First-principles data

spinel ZnFe2O4 (Fd-3m) by HSE06 => maximum local magnetic moment 4.06 Bohr magnetons, volume magnetization μ<sub>0M</sub> 1.55 T [expt.: ordered moment 3 μB (single crystal, for Fe, 6 K, single-crystal neutron diffraction); ZnFe2O4 (spinel, Fd-3m): saturation magnetisation 0.276 T (film, nanostructure, sputtered, annealed 300 C in air, nanocrystalline, cation-disordered, field in plane)]
copper mercury manganese oxide (CuHgMn<sub>2</sub>O<sub>6</sub>) (C2/m) by r2SCAN+U => ρ<sub>calc</sub> 5.46 g cm⁻³, energy relative to the most stable decomposition products 31 meV per atom